| compound | space group | case | theory | remark | result | lab value |
|---|---|---|---|---|---|---|
| Zn$_{2}$MoO$_{4}$(SeO$_{3}$) | P2$_{1}$ | - | vdW-DF2 | - | length of lattice vector a 5.256 Å; lattice parameter b 8.665 Å; c 7.493 Å; unit cell parameter beta 99.52 deg | - |
| Ruddlesden–Popper Sr3Ti2O7 | I4/mmm | - | r2SCANh | - | length of lattice vector a 3.892 Å; c 20.294 Å | a = 3.899, c = 20.315 Å (295 K, powder XRD) |
| spinel cadmium thiochromite | Fd$\bar{3}$m | - | DFT-r2SCAN | - | length of lattice vector a 10.284 Å | a = 10.243 Å (spinel) |
| cubic GaMo$_{4}$S$_{8}$ | - | at the r2SCAN geometry | G0W0 from HSE06 | - | calculated E$_{g}$^dir 0.90 eV | - |
| NaCl-type barium monoselenide | - | - | r2SCAN0 | - | optical permittivity ε$_{opt}$ 4.40 | electronic permittivity = 4.97 (rock-salt) |
| C15 ZrCr$_{2}$ | Fd$\bar{3}$m | - | r2SCAN+D4 | - | volume 16.4 Å³ per atom | volume = 15.65 Å³/atom (diffraction) |
| cesium sulphate (Cs$_{2}$SO$_{4}$) | Pnma | - | revPBE | without LO-TO splitting | highest optical phonon frequency at Γ 1072 cm^-1 | - |
| luberoite (Pt$_{5}$Se$_{4}$) | - | - | PET-OMATPES (a learned potential that was trained on r2SCAN), at its own relaxed structure and not DFT's | - | formation energy -0.37 eV atom⁻¹ | formation enthalpy = -265.4 kJ/mol, or -0.3056 eV/atom (298 K) |
| Ni$_{3}$Sn$_{4}$ | C2/m | - | rev-vdW-DF2 | - | elastic stiffness constant C$_{33}$ 167 GPa; elastic stiffness constant C$_{44}$ 61.9 GPa; elastic stiffness constant C$_{66}$ 47.6 GPa | - |
| BaY$_{2}$ZnO$_{5}$ | Pnma | - | DFT-r2SCAN | - | ε(0) 19.1 | static permittivity = 15.4 (ceramic, at 10 GHz) |
| CsYTe$_{3}$O$_{8}$ | R$\bar{3}$ | - | RPBE | - | formation energy -1.54 eV atom⁻¹ | - |
| MnNi | P4/mmm | - | r2SCANh | - | magnetic moment 2.50 μB per atom | - |
| monoclinic GaTe | C2/m | on the r2SCAN+rVV10 structure | r2SCAN0 | - | calculated E$_{g}$^dir 2.52 eV | band gap = 1.66 eV (monoclinic layered, photoluminescence) |
| tetragonal scheelite bismuth vanadium tetraoxide | - | - | DFT-PBE | - | length of lattice vector a 5.167 Å; c 11.778 Å | a = 5.147, c = 11.722 Å (tetragonal scheelite type) |
| hematite (diiron trioxide) | - | - | B3LYP | - | calculated E$_{g}$^dir 3.37 eV | smallest direct gap = 2.58 eV (corundum, photoelectrochemical spectral response) |
| BaCuB2O5 | C2 | - | DFT-HSE06 | - | formation energy -2.34 eV atom⁻¹ | - |
| hexagonal close-packed elemental terbium | - | - | LAK | - | length of lattice vector a 3.683 Å; c 5.945 Å | a = 3.604, c = 5.698 Å (hexagonal) |
| orthorhombic YF3 | Pnma | - | optB86b-vdW | - | calculated E$_{g}$^dir 7.90 eV | - |
| CaSnSiO5 | C2/c | - | AM05 | - | volume 12.3 Å³ per atom | volume = 12.13 Å³/atom (300 K, diffraction) |
| C1b MnPtSn | - | - | BLYP | - | formation energy -0.33 eV atom⁻¹ | - |
| zinc-blende boron monoarsenide | - | - | optB86b-vdW | - | elastic stiffness constant C$_{33}$ 269 GPa; elastic stiffness constant C$_{44}$ 146 GPa; elastic stiffness constant C$_{66}$ 146 GPa | C44 = 173 GPa (single crystal, 295 K, picosecond interferometry) |
| EuCdGeS$_{4}$ | Ama2 | - | optB88-vdW | - | spin contribution to the Eu magnetic moment 6.75 μB | - |
| CoPS3 | C2/m | - | optB88-vdW | - | speed of sound for longitudinal waves 4.62 km/s; shear-wave speed 2.56 km/s; T$_{Debye}$ 274 K | - |
| chalcopyrite copper thiogallate | I$\bar{4}$2d | - | AM05 | - | calculated E$_{g}$^dir 0.87 eV | band gap = 2.43 eV (chalcopyrite) |
| MgB4 | Pnma | on the r2SCAN structure | RPA | - | formation energy -0.16 eV atom⁻¹ | formation enthalpy = -71.93 kJ/mol (calorimetry) |
| TbInO3 | P63cm | on the r2SCAN structure | r2SCAN with independent particles and HSE06's gap, where absorption reaches 1 per μm | by direct transitions alone, 0.31 eV above the indirect gap; 4f levels left out | calculated optical (excitonic) gap 3.84 eV | - |
| ilmenite cobalt titanium trioxide | - | - | BEEF-vdW | - | length of lattice vector a 5.103 Å; c 14.053 Å | a = 5.052, c = 13.939 Å (diffraction) |
| HoPt3 | Pm-3m | - | revTPSS | - | formation energy -1.02 eV atom⁻¹ | - |
| TlInP$_{2}$Se$_{6}$ | P$\bar{1}$ | - | optB88-vdW | - | formation energy -0.26 eV atom⁻¹ | - |
| diiron arsenide (Fe$_{2}$As) | P4/nmm | - | optB86b-vdW, Reuss's bound, as under hydrostatic pressure | - | bulk modulus B$_{0}$ 149 GPa | bulk modulus = 168.6 GPa (high-pressure synchrotron X-ray diffraction) |
| Cu | Fm-3m | - | PBE+D3 | - | polycrystalline shear modulus G 62.8 GPa; polycrystalline Young's modulus E 167 GPa; orientation-averaged Poisson's ratio 0.333; elastic stiffness constant C$_{11}$ 210 GPa; elastic stiffness constant C$_{12}$ 146 GPa; elastic stiffness constant C$_{13}$ 146 GPa | shear modulus = 48.3 GPa (293 K, 99.9% purity), Young's modulus = 120 GPa (hard drawn), Poisson's ratio = 0.35 (annealed), C11 = 168.4 GPa (fcc), C12 = 121.4 GPa (single crystal, 300 K) |
| sinoite (disilicon dinitride oxide) | - | - | PET-OMAD, Reuss's bound at 300 K, on a structure that the potential relaxed and DFT didn't | - | bulk modulus B$_{0}$ 127 GPa | - |